{"compound": "SiGe", "space_group": "P6̄m2", "method": "LDA", "V/N [Å^3/atom]": 21}
{"compound": "BaAg₂Si₂", "space_group": "I4/mmm", "system": "biaxially strained by +2% in the (110) plane", "method": "LDA", "V/N [Å^3/atom]": 21}
{"compound": "InGa2N3", "space_group": "P3m1", "system": "-1.2% biaxial strain in the (0001) plane", "method": "PBEsol+D3(BJ)", "V/N [Å^3/atom]": 12}
{"compound": "CdAlAsTe", "space_group": "R3m", "method": "LDA", "V/N [Å^3/atom]": 27}
{"compound": "RhPt₂Cu", "space_group": "Pmmm", "method": "SevenNet-0 (machine-learned potential)", "V/N [Å^3/atom]": 14}
{"compound": "antiperovskite La3InO", "space_group": "Pm-3m", "method": "r²SCAN", "V/N [Å^3/atom]": 26}
{"compound": "TaRh₃", "space_group": "P6₃/mmc", "method": "LDA", "V/N [Å^3/atom]": 14, "measured": "TaRh3 (Pm-3m): volume 14.38 Å³/atom (diffraction)"}
{"compound": "CaLaTi2O6", "space_group": "R32", "method": "SevenNet-l3i5 (machine-learned potential)", "V/N [Å^3/atom]": 12}
{"compound": "TiTa₂Pt", "space_group": "Ama2", "method": "HSE06", "V/N [Å^3/atom]": 17}
{"compound": "Ga₄Al₄TeSe₇", "space_group": "P3m1", "system": "-1% strain applied along the [112̄0] axis", "method": "HSE06+D3(BJ)", "V/N [Å^3/atom]": 24}
{"compound": "Mg3ZnO4", "space_group": "C2/m", "system": "-0.75% biaxial strain in the (100) plane", "method": "r²SCAN", "V/N [Å^3/atom]": 9}
{"compound": "MoRu₂Cu", "space_group": "P4/mmm", "method": "HSE06", "V/N [Å^3/atom]": 14}
{"compound": "Cs3LiBr4", "space_group": "Pm-3m", "method": "GGA-PBEsol", "V/N [Å^3/atom]": 43}
{"compound": "InGa₂AsNSb", "space_group": "P1", "method": "r²SCAN", "V/N [Å^3/atom]": 21}
{"compound": "In₅PAs₄", "space_group": "I4̄m2", "system": "biaxially strained by +1.2% in the (001) plane", "method": "SevenNet-l3i5+D3(BJ) (machine-learned potential)", "V/N [Å^3/atom]": 28}
{"compound": "inverse Heusler Fe₂NiGa", "method": "LDA", "V/N [Å^3/atom]": 11, "measured": "Fe2NiGa (Fm-3m): volume 12.07 Å³/atom (diffraction)"}